Simulation summary

SnZrNb2S8 (P2/m, no. 10), neutral point defect Sn_Nb (site 2 of 2), supercell size: 24 atoms; r2SCAN+D3(BJ); electronic density of states near the Fermi level (within about 0.4 eV): 0.370 states/eV per atom
In2GaAlAs4 (R3m, no. 160), neutral point defect Al_In (site 1 of 2), 32-site supercell, all Δμ = 0 relative to the elemental phases; LAK (remark: doubtful: it includes the strain energy of another functional's geometry); defect formation energy: -0.57 eV
zinc silicate (101) surface (I-42m, no. 121), 8.1 Å thin film; HSE06; computed minimum direct band gap: 4.791 eV [observed: bulk Zn2SiO4 (willemite, R-3): band gap = 5.4 eV]
B2 NiAl (Pm-3m); r2SCAN+rVV10; atomic volume: 11.7 Å³ per atom [observed: volume = 11.96 Å³/atom (diffraction)]
Ba4AsBr5 (Immm, no. 71); PBEsol; atomic volume: 38.8 Å³ per atom
Ta3B4 (Immm, no. 71), point defect Cu_Ta (7-fold site), on 1 of 15 sublattice sites; HSE06; substitutional energy: 2.75 eV
Mo3Ru (Pm-3n), neutral Mo vacancy, 32-atom cell; r2SCAN; average outward breathing displacement of the defect's nearest neighbours: -0.054 Å; maximum host-atom displacement: 0.129 Å
InSnBi (I4mm), (100) surface, 7.2 Å film; r2SCAN+SOC; E_vac − EF: 3.92 eV
Ga2Al2NP3 (010) surface (Cm, no. 8), 7.3 Å thin film; PBEsol; E_vac − E_VBM: 5.59 eV
Zr2PdAl2 (P4/mbm), (100) surface, 19.4 Å film; r2SCAN; electronic density of states near the Fermi level (within about 0.2 eV): 0.485 states/eV per atom
Al3PAs2 (C2, no. 5); MACE-MPA-0 (machine-learned potential); Debye temperature from elastic wave velocities: 410.0 K
La2Pd4AuSb3 (C222, no. 21), point defect Bi_Sb (4-fold site), on 1 of 9 sublattice sites; PBEsol; electronic density of states near the Fermi level (within about 0.4 eV): 0.478 states/eV per atom
Sc5Si3 (P6_3/mcm, no. 193), point defect Sn_Sc (15-fold site), on 1 of 20 sublattice sites; r2SCAN+SOC; electronic density of states near the Fermi level (within about 0.4 eV): 0.581 states/eV per atom
TlInF3 (100) surface (I4/mmm, no. 139), 8.6 Å thin film; LDA; electron affinity χ: 3.56 eV
In3PAs2 (10-10) surface (P-3m1, no. 164), 3.4 Å thin film; HSE06 (remark: doubtful: it includes the strain energy of another functional's geometry); γ_surf: 0.47 J/m²
Li2SrSe2 (P-3m1), neutral Sr vacancy, 30-atom cell; PBEsol (remark: doubtful: the moment doesn't fit the electron count, so bands are partly filled on this k-mesh); computed largest energy gap near the Fermi level: 2.673 eV; computed HOMO-LUMO gap: 0.000 eV
RuRh2Co2Al5 (010) surface (Cm, no. 8), 8.2 Å thin film; optB86b-vdW; E_vac − EF: 4.96 eV
WMoS3Se, neutral Se vacancy in a sheet, 36-atom cell; HSE06 (remark: doubtful); electron affinity χ: 4.53 eV
Ag2AsS3 (Imm2, no. 44); r2SCAN+D3(BJ)-ATM (remark: doubtful: it includes the strain energy of another functional's geometry); formation enthalpy: -0.17 eV per atom
TaNbGa (Fmm2, no. 42); r2SCAN; atomic volume: 17.1 Å³ per atom
millerite (nickel(II) sulfide); r2SCAN; formation enthalpy: -0.47 eV per atom [observed: formation enthalpy = -82 kJ/mol (millerite, 298.15 K)]
LiFeSiO4 (Pc, no. 7); r2SCAN; cell parameter a: 4.966 Å; b-axis length: 5.541 Å; lattice parameter c: 7.758 Å
Al3GaTeSeS2 (Cm, no. 8); rev-vdW-DF2 (remark: doubtful: two programs disagree under rev-vdW-DF2); computed energy gap: 1.00 eV
BiSbTe2Se, sheet; PBEsol; E_vac − E_VBM: 5.29 eV